| formula | space group | method | ΔE_f [eV per atom] | experimental value |
|---|---|---|---|---|
| YNi2B2C | I4/mmm | DFT (PBE) | -0.5 | - |
| alpha-quartz GeO2 | P3121 | DFT (PBEsol) | -1.7 | formation enthalpy -550 kJ/mol (298 K, thermochemical tables) |
| TiNbGe2Si2 | C2 | PET-OMat-S (machine-learned potential) | -0.4 | - |
| Cd2SiGeAs4 | I-4 | DFT (PBEsol) | -0.1 | - |